Calculated properties

formula & symmetry & case & theory & remark & result & experiment \\
\hline
HfScV2Al4Sb4 & C222 & 1/1 superlattice & DFT-PBEsol & - & density of electronic states g(E) within roughly 0.4 eV on either side of the Fermi level 0.526 states/eV per atom & - \\
HfTe2 & - & sheet, two layers, parallel, Te over Te & DFT (LDA) & - & work function 4.98 eV & - \\
Mg2ZnAs2 & P-4m2 & - & DFT-PBE & - & calculated band-gap energy 0.00 eV & - \\
gallium monosulfide (GaS) & - & 2D slab & PBE+D3 & - & ionization energy 6.33 eV & - \\
strontium dihydride (SrH2) & Fm-3m & - & PET-OMat-S+D3(BJ) (machine-learned potential) & - & incompressibility 36 GPa & SrH2 (P63/mmc): bulk modulus = 42.4 GPa (extrapolated to zero pressure from above about 7 GPa, at room temperature, by x-ray diffraction under compression, on a powder) \\
MoSeTe & - & 2D slab & revPBE & doubtful & electron affinity (EA) 4.09 eV & - \\
hafnium zirconate (HfZrO4) & Pmma & 2/2 superlattice & DFT-PBEsol & doubtful & direction-averaged hole mass m_h (harmonic mean) 2.165 m0 & - \\
Sn2SeS3 & C2 & - & GLLB-SC & - & m_e* 0.39 m0 & - \\
Li2InAs & P4/mmm & - & DFT-PBEsol & - & average volume per atom 17.3 Å³ per atom & - \\
PdPtGeSi & Pmn2_1 & 2/2 superlattice & PET-OMAD-S (machine-learned potential) & - & G_H 57.65 GPa; Young's modulus E in the Hill approximation 154.3 GPa & - \\
Ni2GeSi & P2_1/m & - & DFT-PBE & - & enthalpy of formation -0.40 eV per atom & - \\
Sr2BiTaO6 & Amm2 & - & MACE-MPA-0 (machine-learned potential) & - & Debye temperature Θ_D from the average sound velocity 180.0 K & - \\
ZrAsBr & - & 2D slab, two monolayers stacked with a 180° twist, arsenic above bromine & HSE06@PBE & doubtful & electron affinity (EA) 3.19 eV & - \\
Ge4S2TeSe & Pm & 3/3 superlattice & DFT (LDA) & doubtful & direction-averaged hole mass m_h (harmonic mean) 0.093 m0 & - \\
SnPb & P4/mmm & 1/1 superlattice & LAK & - & ħω_p (directional average) 7.946 eV; in-plane Drude plasma frequency 8.337 eV; intraband plasma frequency ω_p (E ∥ c) 7.098 eV; orientation-averaged ρλ product 9.972 10⁻¹⁶ Ω m²; in-plane ρλ product 9.186 10⁻¹⁶ Ω m²; ρ_0λ along c 12.03 10⁻¹⁶ Ω m² & - \\
VWSi2C4 & P3m1 & 1/1 superlattice & DFT-PBE & - & ρ 6.161 g/cm^3; mean NN distance 1.925 Å; cell length a 3.109 Å; c lattice constant 10.92 Å; mean nearest-neighbour (NN) distance of tungsten for a coordination number of 4 2.077 Å; mean nearest-neighbour (NN) distance of vanadium for a coordination number of 4 1.954 Å & - \\
fcc palladium & - & - & PET-OMAD-S (machine-learned potential) & - & average volume per atom 14.5 Å³ per atom & volume = 14.75 Å³/atom (diffraction) \\
copper monoiodide (CuI) & - & 2D slab, 2L, parallel, top-layer I over bottom-layer Cu & PBE+D3(BJ) & - & cell length a 4.082 Å; mean NN distance 2.593 Å; thickness excluding van der Waals radii 10.96 Å; centre-to-centre interlayer spacing 7.110 Å & - \\
indium(II) sulfide (InS) & - & 2D slab, 2L, θ = 180°, S atop S & revPBE+D3(BJ) & - & electron affinity (EA) 4.53 eV & - \\
Sb2SSeTe & - & sheet, two layers, turned 180°, Te over Sb & PBEsol+D3(BJ) & doubtful & ionization energy 5.79 eV & - \\
Hf2GeSiO8 & Cmmm & - & MACE-MPA-0 (machine-learned potential) & - & Debye temperature Θ_D from the average sound velocity 587.0 K & - \\
Si4C2SnGe & Pm & 1/1 superlattice & DFT-PBE & - & ρ 3.996 g/cm^3; mean NN distance 2.059 Å; cell length a 5.139 Å; cell length b 3.637 Å; c lattice constant 7.286 Å; conventional unit-cell parameter β 90.36 degrees & - \\
moly disulfide (MoS2) & - & 2D slab, bilayer, 0° twist, S atop S & HSEsol & - & calculated min. direct gap 2.394 eV & - \\
A15 trimolybdenum silicide & - & - & SCAN & - & density of electronic states g(E) within roughly 0.4 eV on either side of the Fermi level 0.424 states/eV per atom & - \\